Calculated properties

Crystal; Symmetry; Case; Functional; Remark; Result; experiment
potarite (PdHg); P4/mmm; +1.5% biaxial strain in the (001) plane; AM05; -; volume per atom 17.1 Å^3/atom; unstrained PdHg (P4/mmm): volume = 16.95 Å³/atom (diffraction)
Nb3MoSe8; Pmm2; under biaxial strain of +1.5% in the (010) plane; r2SCAN; -; calculated band gap 0.00 eV; -
RuNiAl2; Fm-3m; -; PBE; -; E_form -0.68 eV/atom; -
Mg2SSe; P3m1; -; PBEsol; -; bulk modulus B 53 GPa; -
Ca2NF; R-3m; -; PBE; -; "density 2.980 g/cm^3; average nearest-neighbor distance ⟨dNN⟩ 2.455 Å; lattice parameter along the a axis 3.540 Å; cell parameter along the c axis 17.43 Å; N-site bond length averaged over the 6 nearest neighbours 2.398 Å"; -
Cd6SSe3Te2; C2/m; -; optB86b-vdW; -; D(E) averaged from about 0.4 eV below to about 0.4 eV above EF 0.292 states/eV per atom; -
MnPtNi2; Cmmm; -; MACE-MPA-0 (machine-learned potential); not the ground state; "polycrystalline shear modulus in the Voigt-Reuss-Hill approximation 84.58 GPa; Young's modulus E in the Hill approximation 222.0 GPa; ν_VRH 0.312; polycrystalline P-wave velocity 5.134 km/s; polycrystalline transverse sound velocity 2.683 km/s; Debye characteristic temperature from elastic data 380.2 K"; -
CoPtAl2; Pmc2_1; -; PBEsol; -; E_form -0.63 eV/atom; -
ZrNbO4; Pmc2_1; -; WC; doubtful; D(E) averaged from about 0.4 eV below to about 0.4 eV above EF 0.434 states/eV per atom; -
Sn4S3Te; R-3m; -; PBEsol; -; E_form -0.41 eV/atom; -
Mg5Cd3S8; P222; under uniaxial strain of +0.5% in the [100] direction; PBEsol; -; calculated Eg (direct) 2.289 eV; -
NiCu4; R-3m; under uniaxial strain of -1.2% in the [0001] direction; WC; -; calculated band gap 0.00 eV; unstrained Cu0.8Ni0.2 (alloy): band gap = 0 eV (metallic, no gap)
Ru3Pb2Se2; R-3m; -; r2SCAN; -; calculated band gap 0.00 eV; -
Ag4AsF; R-3m; -; PBEsol; -; "lattice parameter along the a axis 4.753 Å; cell parameter along the c axis 15.29 Å; density 8.753 g/cm^3; average nearest-neighbor distance ⟨dNN⟩ 2.460 Å; shortest As nearest-neighbour distance 2.603 Å; maximum first-shell As–neighbour separation r_max 2.754 Å"; -
TaNbP2; Pmma; -; PBEsol; -; "density 8.868 g/cm^3; average nearest-neighbor distance ⟨dNN⟩ 2.515 Å; lattice parameter along the a axis 6.430 Å; unit-cell parameter b 3.359 Å; cell parameter along the c axis 5.822 Å; P-site bond length averaged over the 6 nearest neighbours 2.520 Å"; -
ScBN2; Amm2; -; r2SCAN; doubtful: it includes the strain energy of another functional's geometry; E_form -1.26 eV/atom; -
PtTe2; P-3m1; -; rev-vdW-DF2; -; "density 9.926 g/cm^3; average nearest-neighbor distance ⟨dNN⟩ 2.721 Å; lattice parameter along the a axis 4.071 Å; cell parameter along the c axis 5.249 Å; Pt-site bond length averaged over the 6 nearest neighbours 2.721 Å"; density = 10.16 g/cm³ (moncheite), a = 4.01, c = 5.201 Å (CdI2 type)
Pt8Bi2Te; P4/mmm; -; SevenNet-0 (machine-learned potential); -; E_form -0.03 eV/atom; -
RuCo2Ni2Si10; R3m; under uniaxial strain of -3% in the [1-100] direction; PBEsol; -; "D(E) averaged from about 0.4 eV below to about 0.4 eV above EF 0.262 states/eV per atom; E(ε) − E(0) 5.534 meV per atom; stress along the uniaxial loading direction (positive for tension) -5.056 GPa"; -
GeWTe3; -; ultrathin sheet, keeping the GeCrTe3 lattice; HSEsol; doubtful: the step to a band edge, which was taken from another method's bands, may not hold here; calculated Eg (direct) 0.305 eV; -
In3CuSn; Cm; -; PBEsol; -; E_form 0.06 eV/atom; -
Ga3AlP3Sb; Amm2; -; PBE; -; "lattice parameter along the a axis 4.019 Å; unit-cell parameter b 8.055 Å; cell parameter along the c axis 11.40 Å; density 4.056 g/cm^3; average nearest-neighbor distance ⟨dNN⟩ 2.422 Å"; -
YSc4AlN6; Cm; -; HSE03; -; calculated band gap 0.96 eV; -
Fe9PtSn2; Cmmm; +3.6% uniaxial strain along [100]; MACE-MPA-0 (machine-learned potential); -; volume per atom 13.8 Å^3/atom; -
calcium fluoride; Fm-3m; under biaxial strain of -1% in the (111) plane; r2SCAN; -; static εr 7.1; unstrained CaF2 (fluorite, Fm-3m): static permittivity = 6.8 (298 K, colourless)
W4Se5Te3; Cm; -; PBE+D3(BJ); -; "shortest Se nearest-neighbour distance 2.531 Å; maximum first-shell Se–neighbour separation r_max 2.554 Å"; -
Co2Te3; R-3; -; LDA; -; "D(E) averaged from about 0.2 eV below to about 0.2 eV above EF 0.823 states/eV per atom; spin polarisation in the vicinity of the Fermi level -10.39 %; maximum spin magnetic moment on a single atom 0.249 μ_B"; -
W2O3Se3; Cmm2; keeping the W2O3S3 lattice; PBE; -; calculated band gap 0.00 eV; -
Pb2SnTiO6; P2_1/c; under biaxial strain of +3% in the (001) plane, other dimensions fixed; PBEsol; -; mean in-plane normal stress in the tension-positive convention 10.36 GPa; -
InAsNi2O6; R3; -; CHGNet 0.3.0 (machine-learned potential); -; volume per atom 10.7 Å^3/atom; -
WMn3Zn4; P4/mmm; -; r2SCAN; -; "D(E) averaged from about 0.2 eV below to about 0.2 eV above EF 0.528 states/eV per atom; spin polarisation in the vicinity of the Fermi level -14.21 %; maximum spin magnetic moment on a single atom 3.564 μ_B"; -
CoFe; Imma; -; PBEsol; -; E_form -0.01 eV/atom; -